DFT results

PBEsol run on Mn₆Co₆WGe₅ (P6̄2m), intermediate pair configuration finished: lattice parameter a = 6.983 Å, lattice parameter c = 9.980 Å, shortest W–W distance = 4.032 Å
PBEsol run on PuGa₆ (P4/nbm) (remark: not the ground state) finished: lattice parameter a = 5.842 Å, lattice parameter c = 7.595 Å; vs measured: a = 5.942, c = 7.617 Å (Ga6Pu type)
r2SCAN+rVV10 run on Hf₂ZrSnSe₈ (C2/m) finished: lattice parameter a = 13.14 Å, b lattice parameter = 7.580 Å, lattice parameter c = 7.689 Å, ρ = 6.320 g/cm3, mean nearest-neighbour distance = 2.679 Å, lattice angle β of the conventional cell = 124.7 °
r²SCAN run on Cd₂Zn₂Se₃Te (C2) finished: lattice parameter a = 13.27 Å, b lattice parameter = 6.031 Å, lattice parameter c = 6.039 Å
r²SCAN run on SrAuAs (P6̄m2), Cu_Au (site 2 of 2), 1/12 substitution finished: lattice parameter a = 4.462 Å, lattice parameter c = 12.86 Å, average bond length at the dopant site (3 nearest neighbors) = 2.452 Å, relative change in volume per atom = -0.768 %
r²SCAN run on CsNaHgS₂ (Cmme), Li_Hg, 1/6 substitution finished: lattice parameter a = 6.510 Å, b lattice parameter = 14.85 Å, lattice parameter c = 6.285 Å, average bond length at the dopant site (2 nearest neighbors) = 2.279 Å, relative change in volume per atom = -1.120 %
r²SCAN run on LaPtSn (P31m) finished: lattice parameter a = 7.694 Å, lattice parameter c = 4.200 Å
r²SCAN run on Sc₅S₇ (C2/m) finished: lattice parameter a = 12.06 Å, b lattice parameter = 3.579 Å, lattice parameter c = 11.07 Å
r²SCAN run on Ca2LaSe3 (P-3m1), P substituting for Se (next to 3 Ca and 3 La), 1 in 12 finished: lattice parameter a = 4.226 Å, lattice parameter c = 10.45 Å, average bond length at the dopant site (6 nearest neighbors) = 2.933 Å, relative change in volume per atom = 0.060 %
r²SCAN run on TaVSi (P6̄2m) finished: lattice parameter a = 6.691 Å, lattice parameter c = 3.405 Å
r²SCAN run on In₃Bi₃Se₈ (R3̄m) finished: lattice parameter a = 8.511 Å, lattice parameter c = 20.45 Å, ρ = 6.225 g/cm3, mean nearest-neighbour distance = 2.767 Å, average nearest-neighbor distance around Se (CN = 4) = 2.873 Å
r²SCAN run on MgInAlSe₄ (I4̄), Si_Al, 1/8 substitution finished: lattice parameter a = 5.984 Å, lattice parameter c = 10.84 Å, average bond length at the dopant site (4 nearest neighbors) = 2.292 Å, relative change in volume per atom = 0.832 %
r²SCAN run on BaNi₂Ga₂ (I4/mmm) finished: lattice parameter a = 4.169 Å, lattice parameter c = 11.19 Å
r²SCAN run on copper germanide (Cu₃Ge) (P6₃/mmc) finished: lattice parameter a = 5.237 Å, lattice parameter c = 4.168 Å; vs measured: a = 4.169, c = 7.499 Å (D0_18, phase stable above 636 C)
r²SCAN run on Heusler V₃Al finished: lattice parameter a = 6.029 Å; vs measured: a = 6.144 Å (D03 (pseudo-Heusler), synchrotron x-ray diffraction)
r²SCAN run on Sc₈CS₄ (R3̄m), Zr_Sc (4-fold site), 3.12% Zr doping finished: lattice parameter a = 7.053 Å, lattice parameter c = 17.22 Å, average bond length at the dopant site (4 nearest neighbors) = 2.539 Å, relative change in volume per atom = -0.084 %